DFT results

r2SCAN run on GaAl4As3Sb2 in Cm, Pb substituting for Al (next to 3 As and 1 Sb), 1 in 12 finished: theoretical largest Eg near the Fermi energy = 0.502 eV, theoretical HOMO-LUMO energy gap ΔEHL = 0.000 eV
LDA run on tetragonal NaBiSeS in I4₁md, #109 finished: enthalpy of formation = -0.76 eV per atom
PBE run on tetragonal HfPd₂ in I4/mmm, #139, neutral palladium vacancy defect (Vac_Pd), 27-atom supercell at +2.4% equibiaxial strain parallel to (001), Pd-rich growth conditions finished: energy of formation = 2.09 eV
PBE run on tetragonal LiZnPS₄ in I4̄, #82, (100) slab, slab thickness = 8.6 Å finished: EA = 3.33 eV
PBE run on orthorhombic Cs₂ZrPAs in Immm, #71 finished: cell volume per atom = 41.5 A^3/atom
PBE run on In₂GaS₃, ultrathin sheet finished: EA = 4.43 eV
PBEsol run on rutile TiO2 in P42/mnm, (110) surface, 6.5 Å film finished: VBM depth below vacuum = 7.53 eV [expt.: ionisation energy 8.2 eV ((110) face)]
PBEsol run on GeSi2O6 in C2, neutral Ge vacancy, 36-atom cell finished: cell spin magnetic moment = 4 Bohr magnetons
r2SCAN run on rhombohedral GaSc₃O₆ in R3̄, #148, neutral scandium-on-gallium antisite defect (Sc_Ga), 40-atom host supercell, chemical potentials taken from the elemental phases finished: energy of formation = -4.45 eV
MACE-MPA-0 (machine-learned potential) run on marcasite-type CoTe₂, (001) slab, slab thickness = 5.9 Å finished: γ_surf = 0.58 J/m²
MACE-MPA-0 (machine-learned potential) run on trigonal ordered Cd₀.₅Zn₀.₅S₀.₅Se₀.₅ in P3m1, #156 finished: enthalpy of formation = -0.65 eV per atom
HSE06@PBE run on demicheleite-(Cl) (BiSCl) finished: theoretical largest Eg near the Fermi energy = 2.475 eV, theoretical HOMO-LUMO energy gap ΔEHL = 2.475 eV [expt.: band gap 1.89 eV (SbSI type)]
PBEsol run on hexagonal HfMoN₂ in P6̄m2, #187 finished: cell volume per atom = 10.7 A^3/atom
PBEsol run on alpha-Sn finished: cell volume per atom = 34.9 A^3/atom [expt.: volume 34.19 Å³/atom (diffraction)]
PBE run on rhombohedral ordered AgCl₀.₅Br₀.₅ in R3̄m, #166, (112̄0) slab, slab thickness = 6.1 Å finished: VBM depth below vacuum = 5.56 eV
HSE06 run on chalcopyrite CuGaTe₂, (110) slab, slab thickness = 8.6 Å finished: theoretical VBM–CBM gap = 1.67 eV [expt.: CuGaTe2 (I-42d): band gap 1.24 eV (300 K, p-type)]
PBE run on rhombohedral NiFe in R3̄m, #166, (112̄0) slab, slab thickness = 3.7 Å finished: N(E) within ~0.2 eV of EF = 1.198 states/eV per atom, electron spin polarization in an energy window around EF = -66.09 %, maximum local spin moment = 3.000 Bohr magnetons
PET-MAD-S 1.6 (machine-learned potential) run on PtPdGeSi in P21/m finished: cell volume per atom = 15.7 A^3/atom
PBEsol run on monoclinic Ca₂Ti₂MnO₈ in C2/m, #12, neutral oxygen vacancy defect (Vac_O) (next to 2 Ti), 26-atom supercell finished: cell spin magnetic moment = 7.936 Bohr magnetons
PBE run on hexagonal KMgAs in P6₃mc, #186, (112̄0) slab, slab thickness = 4.5 Å finished: VBM depth below vacuum = 2.83 eV
LDA run on rhombohedral Ge₂MnTe₄ in R3m, #160 finished: N(E) within ~0.2 eV of EF = 0.421 states/eV per atom, electron spin polarization in an energy window around EF = 32.85 %, maximum local spin moment = 3.359 Bohr magnetons
PBE run on hexagonal ordered W₀.₅Mo₀.₅N in P6₃/mmc, #194, tin on the molybdenum site (Sn_Mo), 12.5% Sn doping finished: a = 2.871 angstrom, c-axis lattice parameter = 11.60 angstrom, average distance from the dopant site to its 6 nearest neighbors = 2.308 angstrom, lattice volume change on a per-atom basis = 2.043 %
LDA run on SnGe3S6Se2 in R-3m finished: enthalpy of formation = -0.32 eV per atom
r2SCAN run on PbPTe₃, arsenic on the phosphorus site (As_P) in a sheet, 1 out of 6 finished: a = 7.472 angstrom, out-of-plane distance between the outermost atoms = 3.815 angstrom, average distance from the dopant site to its 4 nearest neighbors = 2.540 angstrom, change in the in-plane area per atom = 0.185 %